formula & symmetry & system & measured & functional & remark & result \\
\hline
VSiB & No. 63 & - & - & PBEsol & - & volume 9.9 Å³ per atom \\
barium nickel oxide (Ba$_{3}$NiO$_{4}$) & No. 47 & - & - & r2SCAN+U & - & shear modulus 45 GPa; Young's modulus 117 GPa \\
lanthanum gallium aluminum oxide (La$_{2}$GaAlO$_{6}$) & No. 148 & - & - & HSE06 & - & calculated least direct gap 5.96 eV; density 6.92 g/cm³; energy above competing phases 12 meV/atom \\
Ca-Hg-Sn compound Ca$_{2}$HgSn & No. 225 & - & - & r²SCAN & - & bulk modulus 40 GPa \\
BaTi$_{2}$VCo$_{3}$Sb$_{4}$ & No. 160 & - & - & r²SCAN & - & net moment 0.00 μB per atom \\
Mg-Rh-In compound MgRhIn & No. 107 & - & - & r²SCAN & - & bulk modulus 97 GPa \\
LaBiTc2O10 & P1 & - & - & r²SCAN & - & calculated Kane energy of the transition across the least direct gap 0.17 eV \\
La3Au3Sb4 & I-43d & - & smallest direct gap 0.7 eV (polycrystal, optical reflectivity) & HSE06 & - & calculated least direct gap 1.05 eV \\
KNbMo$_{2}$Si$_{6}$N$_{12}$ & No. 193 & - & - & r²SCAN & - & shear modulus 61 GPa; Young's modulus 156 GPa \\
yttrium molybdenum boride (YMoB$_{4}$) & No. 55 & (211) face & - & r2SCAN+rVV10 & - & work function 4.08 eV \\
strontium nickel silicide (SrNiSi$_{3}$) & No. 107 & spin-orbit: if heavy & - & phonons alone in r2SCAN, at 300 K & - & phonon-limited resistivity at 300 K in r2SCAN, with any correction for spin-orbit coupling 19.86 μΩ cm; mean free path of electrons at 300 K in r2SCAN, with any correction for spin-orbit coupling 8.0 nm \\
mercury arsenide (HgAs$_{2}$) & No. 164 & - & - & strained cells' levels (r2SCAN, without spin-orbit coupling) & - & electrons' deformation potential 2.5 eV \\
Nb3CuB3 & Cmcm & spin-orbit: if heavy & - & phonons alone in r2SCAN, at 300 K & - & phonon-limited resistivity at 300 K 15.77 μΩ cm; mean free path of electrons at 300 K in r2SCAN, with any correction for spin-orbit coupling 11.8 nm \\
Cd$_{4}$SiAs$_{4}$(101) surface & No. 4 & - & - & r2SCAN+rVV10 & - & surface energy 0.53 J/m² \\
Sr$_{2}$CaTi$_{3}$Pd$_{6}$Sb$_{6}$ & No. 156 & - & - & r²SCAN & - & volume 23.0 Å³ per atom \\
ZnGaAlGeN$_{4}$ & No. 82 & - & - & r²SCAN & - & volume 11.1 Å³ per atom \\
gallium bismuth antimonide (Ga$_{2}$BiSb) & No. 122 & - & - & r2SCAN+rVV10 & - & transmittance of daylight through a film 10 nm thick 32 %; plasmonic quality −ε1/ε2 at 633 nm 0.00; reflectance at 633 nm 46 %; contrast of the reflectance between polarisations at 633 nm 2 points \\
rhombohedral BiI$_{3}$ & - & - & size of the birefringence 0.22 (single crystal, at 1200 nm, 295 K, uniaxial negative), refractive index 3.13 (single crystal, at 1000 nm) & r2SCAN, of the electrons alone, at long wavelengths & - & birefringence 0.299; refractive index 2.411 \\
beryllium tungsten oxide (BeW$_{6}$O$_{12}$) & No. 1 & - & - & r²SCAN & - & bulk modulus 134 GPa \\
Tl2CaS2 & R-3m & temperature: 900, bands: hse06, carriers: holes, doping: 19 & - & strained cells' stresses (r2SCAN+rVV10) & - & longitudinal modulus, as AMSET was given it 50 GPa \\
ScAsS$_{3}$ & No. 11 & - & - & HSE06 & - & calculated least direct gap 1.08 eV \\
(NO)(AsF$_{6}$) & No. 205 & - & - & r2SCAN+rVV10 & - & volume 12.4 Å³ per atom \\
cesium oxide (Cs$_{6}$O) & No. 227 & - & - & r²SCAN & - & volume 102.8 Å³ per atom \\
NiAs-type AlAs & P63/mmc & - & bulk modulus 73 GPa (NiAs type, high-pressure phase, extrapolated to zero pressure, EDXD) & r²SCAN & - & bulk modulus 93 GPa \\
Hf-Co compound Hf$_{2}$Co$_{7}$ & No. 69 & - & - & PBEsol & - & phonon-limited resistivity at 300 K along the best direction 32.20 μΩ cm; mean spin polarisation of a current that phonons alone scatter 82 %; size of the mean spin polarisation of a current that phonons alone scatter 82 %; largest spin polarisation along any direction of a current that phonons alone scatter 84 % \\
Cd3ZnTe4 & I-42m & - & - & a model fitted to full electron-phonon transport (PBEsol, on bands fitted to HSE06's, with spin-orbit coupling) & - & best power factor with holes, as a mean over directions, by a model fitted to full matrix elements 17 μW/(cm K²); best power factor with electrons, as a mean over directions, by a model fitted to full matrix elements 9.9 μW/(cm K²) \\
yttrium copper scandium sulfide (YCu$_{3}$Sc$_{2}$S$_{6}$) & No. 10 & - & - & r²SCAN & - & energy of formation -1.52 eV per atom \\
holmium indium oxide (Ho$_{4}$In$_{2}$O$_{9}$) & No. 36 & - & - & HSE06 & 4f levels left out & calculated least direct gap 4.10 eV \\
Sn$_{2}$TeBr$_{2}$ & No. 166 & - & - & r2SCAN+rVV10 & - & shear modulus 11 GPa; Young's modulus 29 GPa \\
Ba$_{3}$Bi$_{2}$TeO$_{9}$ & No. 165 & - & - & r²SCAN & - & calculated band gap 2.61 eV \\
molybdenum osmium boride (MoOsB$_{4}$) & No. 51 & (102) face & - & r²SCAN & - & work function 4.92 eV \\
lead molybdenum oxide (Pb$_{3}$MoO$_{6}$) & No. 36 & - & - & HSE06 & - & energy of formation -1.47 eV per atom \\